First-principles data

zinc-blende GaAs, (001)-plane biaxial strain: -1.5% by SevenNet-0 (machine-learned potential) => energy difference ΔE with respect to the unstrained lattice 2.819 meV per atom, mean in-plane stress (negative in compression) -1.274 GPa
monoclinic ScSb₃SeTe₅ (Pm, No. 6) by vdW-DF-C09 => calculated E_g 0.47 eV
Nb2TiPdSi4 (Pm) by rev-vdW-DF2 => atomic volume 15.2 Å³/atom
10H-SiC (P3m1, No. 156), [1-100] axis strained by +2%, remaining dimensions unchanged by GFN1-xTB (tight binding) => energy difference ΔE with respect to the unstrained lattice 5.477 meV per atom, σ (uniaxial, tension positive) 7.672 GPa
ordered PtS₀.₅Te₀.₅, atomically thin sheet, uniaxially strained by +1% along a shortest lattice vector, transverse dimensions unchanged by GGA-PBEsol => density of electronic states g(E) within roughly 0.2 eV on either side of the Fermi level 0.561 states/eV per atom, energy difference ΔE with respect to the unstrained lattice 0.410 meV per atom, 2D uniaxial stress σ (positive in tension) 0.643 N/m
TiFeCoNi (Pmm2) by vdW-DF-cx => calculated E_g 0.00 eV
In2CuSn (C2/m), at 0.5 GPa by DFT-LDA => density of electronic states g(E) within roughly 0.2 eV on either side of the Fermi level 0.390 states/eV per atom, avg. Fermi velocity v_F 11.08 10⁵ m/s
AlN (F-43m), +2% biaxial strain in the (111) plane by r2SCAN meta-GGA (remark: without LO-TO splitting) => ω_max(Γ) 649 cm-1; vs experiment: AlN (F-43m): highest zone-centre phonon = 646 cm⁻¹ (film, infrared spectroscopic ellipsometry)
trigonal PbCdSe₂ (P3m1, No. 156) by GGA-PBEsol => m_e* 0.34 m0
trigonal AgIn (P-3m1, No. 164), (0001)-plane biaxial strain: +1% by GGA-PBEsol => atomic volume 20.8 Å³/atom
Au (Im-3m) by DFT-LDA => density of electronic states g(E) within roughly 0.2 eV on either side of the Fermi level 0.276 states/eV per atom, avg. Fermi velocity v_F 14.21 10⁵ m/s, energy relative to fcc 25.22 meV per atom
tetragonal InGa₂YN₄ (P-42m, No. 111) by GW (G0W0@PBE) => calculated direct gap E_g,dir 2.105 eV